Simulation summary

PtS (P42/mmc)
functional: PBEsol
frequency of the lowest Γ-point optical mode (negative values denote imaginary frequencies): 107.2 cm-1

LiI (Fm-3m), at 2 GPa
functional: r²SCAN
cell parameter a: 5.847 Å
mass per unit volume: 4.448 g/cm3
mean nearest-neighbour distance: 2.923 Å
shortest center-to-vertex distance in the I coordination polyhedron: 2.923 Å
first-shell I bond distance (max.): 2.923 Å
ΔV/V_0: -7.235 %
experimental value: LiI (Fm-3m) at ambient pressure: density 4.08 g/cm³ (298 K, Eu-activated); LiI (rock salt, Fm-3m) at ambient pressure: a = 6 Å (X-ray diffraction)

Ti2Zr3HfN6 (Amm2, no. 38), (001) in-plane biaxial strain of -3%
functional: PBE
atomic volume: 10.9 Å³ per atom

AlB5N6 (Cm), -3.6% biaxial strain in the (100) plane, other dimensions held
functional: LDA
strain-induced change in total energy: 50.70 meV/atom
average in-plane normal stress (+ tensile, − compressive): -37.04 GPa

Ti2NaCAs (P4mm, no. 99), uniaxially strained by -2.4% along [100]
functional: PBEsol
remark: doubtful
D(E) averaged from about 0.2 eV below to about 0.2 eV above E_F: 0.473 states/eV per atom

ZnLi (R-3m, no. 166), at a pressure of 6 GPa
functional: AM05
atomic volume: 12.5 Å³ per atom
experimental value: ZnLi (Fd-3m) at ambient pressure: volume 15.14 Å³/atom (diffraction)

SbAsN2, 2D sheet, +2.25% in-plane biaxial strain
functional: PBE
mean nearest-neighbour distance: 1.964 Å
distance between the outermost atomic planes: 2.437 Å
shortest center-to-vertex distance in the As coordination polyhedron: 1.913 Å
first-shell As bond distance (max.): 1.948 Å

TiHfSr2O6 (P4/mmm, no. 123), +3% strain along the [100] axis, no transverse cell relaxation
functional: PBEsol
mean nearest-neighbour distance: 2.153 Å
shortest center-to-vertex distance in the Hf coordination polyhedron: 2.009 Å
first-shell Hf bond distance (max.): 2.076 Å

zinc monoselenide (ZnSe), uniaxially strained by -1% along [111]
functional: PBEsol
remark: doubtful
static k value: 10.2
experimental value: unstrained ZnSe (F-43m): static permittivity 9.1 (clamped)

Ni2Pt (P-3m1, no. 164)
functional: PET-OMat-S (machine-learned potential)
E_f: -0.01 eV/atom

w-BN (P63mc), -2% biaxial strain in the (11-20) plane
functional: PBEsol
cell parameter a: 2.508 Å
unit cell dimension c: 4.121 Å
mass per unit volume: 3.628 g/cm3
mean nearest-neighbour distance: 1.534 Å
shortest center-to-vertex distance in the B coordination polyhedron: 1.534 Å
first-shell B bond distance (max.): 1.551 Å
experimental value: unstrained BN (w-BN, P63mc): a = 2.55, c = 4.213 Å (298 K, X-ray structural analysis); unstrained BN (w-BN, wurtzite-like, P63mc): density 3.49 g/cm³

CSi3 (P3m1, no. 156), (0001) in-plane biaxial strain of +0.5%
functional: r²SCAN
D(E) averaged from about 0.2 eV below to about 0.2 eV above E_F: 0.142 states/eV per atom
strain-induced change in total energy: 0.464 meV/atom
average in-plane normal stress (+ tensile, − compressive): 1.086 GPa

ordered PbS0.9Se0.1 (C2/m, no. 12)
functional: PBEsol
remark: doubtful
hole eff. mass (directional harmonic avg.): 0.121 m₀

CuNiCo10 (P3m1, no. 156), +1.6% biaxial strain parallel to (0001), zero out-of-plane strain
functional: PBE
remark: doubtful
D(E) averaged from about 0.4 eV below to about 0.4 eV above E_F: 0.965 states/eV per atom
DOS spin polarization near E_F: -63.75 %
strain-induced change in total energy: 7.466 meV/atom

ordered In0.5Sc0.5N (P3m1, no. 156), (0001) in-plane biaxial strain of +2%
functional: PBE0
computed direct gap E_g,dir: 3.140 eV

ordered Ga0.5Al0.5N (P4/mmm, no. 123)
functional: r²SCAN
polycrystalline shear modulus in the Voigt-Reuss-Hill approximation: 193.3 GPa
E_VRH: 465.2 GPa
C11: 580.4 GPa
C12: 18.19 GPa
C13: 186.2 GPa